H-phase AlTi2N by SCAN => average volume per atom 13 A^3/atom
2H-stannic sulfide (P-3m1, No. 164), structure from r2SCAN with the rVV10 vdW correction by RPA (remark: Reuss's bound; only a stand-in for this quantity) => K_0 24 GPa; vs experiment: bulk modulus = 27.9 GPa
double perovskite lanthanum magnesium titanate by HSE06 => ε(0) 30; vs experiment: static permittivity = 29 (ceramic, microwave frequency)
yttrium tritelluride (Cmcm, No. 63) by r2SCAN+rVV10, corrected for spin-orbit coupling => ΔH_f -1.1 eV/atom
Cs2CO3 (P21/c) by LDA => calculated energy gap 3.6 eV
hexagonal cupric selenide by PBEsol => unit-cell edge length a 3.954 Å, c-axis lattice parameter 17.175 Å; vs experiment: a = 3.939, c = 17.25 Å (klockmannite (covellite type))
cochromite (cobalt(II) chromite) by vdW-DF2 => net magnetic moment μ 0.4 μB/atom; vs experiment: saturation moment per atom = 0.0257 μB (spinel, 0 K)
Bi4Pb7Se13 (C2/m, No. 12), structure from r2SCAN with the rVV10 vdW correction by HLE17 => calculated energy gap 1.1 eV; vs experiment: band gap = 0.29 eV (monoclinic)
hauerite (MnS2) (Pa-3) by HSE06+D3 (remark: D3 may have made this false) => calculated direct band gap 2.35 eV
potassium lead chloride (P21/c, No. 14) by revPBE+D3 (remark: it relaxed far from the starting structure) => unit-cell edge length a 8.886 Å, lattice parameter b 7.911 Å, c-axis lattice parameter 12.521 Å, lattice parameter β 90.04 degrees
MgCu2 (Fd-3m) by r2SCAN+D4 => average volume per atom 14 A^3/atom; vs experiment: volume = 14.42 Å³/atom (diffraction)
brucite MDH by optB86b-vdW => K_0 52 GPa; vs experiment: bulk modulus = 46 GPa (Brillouin scattering)
epsilon-iron monosilicide by r2SCAN-L => unit-cell edge length a 4.426 Å; vs experiment: a = 4.487 Å (FeSi type)
trirhenium nonachloride (R-3m, No. 166) by PET-MAD (a learned potential that was trained on r2SCAN), at its own relaxed structure and not DFT's => average volume per atom 27 A^3/atom; vs experiment: volume = 26.13 Å³/atom (diffraction)
antimony arsenide (R3m, No. 160) by r2SCAN => average volume per atom 27 A^3/atom; vs experiment: SbAs (R-3m): volume = 25.35 Å³/atom (diffraction)
fluorite CdF2 (Fm-3m) by PBE0 => calculated direct band gap 6.51 eV; vs experiment: smallest direct gap = 8.4 eV
Ti2LiO4 spinel by revPBE+D3 => net magnetic moment μ 0.0 μB/atom
monocalcium gallate (Pna21, No. 33) by B3LYP => ε(0) 11; vs experiment: CaGa2O4 (phase not stated): static permittivity = 10.6 (ceramic, microwave frequency, sintered at 1275 C)
Ag7AsS6 (P213) by r2SCAN+D3 => unit-cell edge length a 10.409 Å; vs experiment: a = 10.475 Å (diffraction)
hexagonal perovskite Nb4Ba5O15 by r2SCAN+rVV10 => ΔH_f -3.3 eV/atom
Nb2CAs MAX phase (P63/mmc, No. 194) by r2SCAN, harmonic (remark: without LO-TO splitting) => highest phonon wavenumber at q = 0 (without LO–TO splitting) 597 1/cm
cadmium ferrite (CdFe2O4) by optB88-vdW => unit-cell edge length a 8.739 Å; vs experiment: a = 8.69 Å (cF56)
diamond cubic elemental tin by vdW-DF-cx => average volume per atom 35 A^3/atom; vs experiment: volume = 34.19 Å³/atom (diffraction)
thulium nickel borocarbide (I4/mmm, No. 139) by revTPSS => longitudinal acoustic velocity (v_L) 6.07 km/s, speed of sound (shear) 3.08 km/s, Debye characteristic temperature 464 K; vs experiment: TmNi2B2C (phase not stated): Debye temperature = 320 K (1.5 to 400 K, calorimetric, specific heat)
alpha-dilithium oxide by revPBE => C33 191 GPa, C44 49.8 GPa, C66 49.8 GPa; vs experiment: C44 = 59 GPa (300 K, inelastic neutron scattering)
FeGa3 (P42/mnm) by vdW-DF-cx => average volume per atom 16 A^3/atom; vs experiment: volume = 16.12 Å³/atom (diffraction)
ZrGeTe4 (Cmc21, No. 36) by r2SCAN+rVV10 => calculated direct band gap 0.55 eV
indium monobromide (Cmcm, No. 63) by AM05 => ΔH_f -0.6 eV/atom; vs experiment: formation enthalpy = -175.3 kJ/mol, or -0.9084 eV/atom (298 K)
Ti2CS MAX phase by r2SCAN => unit-cell edge length a 3.204 Å, c-axis lattice parameter 11.216 Å; vs experiment: a = 3.21, c = 11.22 Å (MAX phase)
diphosphorus pentaselenide (P21/c, No. 14) by r2SCAN-L => calculated energy gap 1.3 eV
VNaSi2O6 pyroxene by HSE06 (remark: in its own antiferromagnetic order) => net magnetic moment μ 0.0 μB/atom
foordite (tin niobate) by HSE06+D3 => calculated energy gap 2.5 eV; vs experiment: optical gap = 2.3 eV (powder, diffuse reflectance)